Calculations on wurtzite GaP (+3% (11-20) biaxial strain) with HSE06@PBE yield a calculated energy gap of 1.8 eV. Measurements on GaP (P63mc) find a band gap of 2.19 eV (nanostructure, film, 10 K, photoluminescence excitation).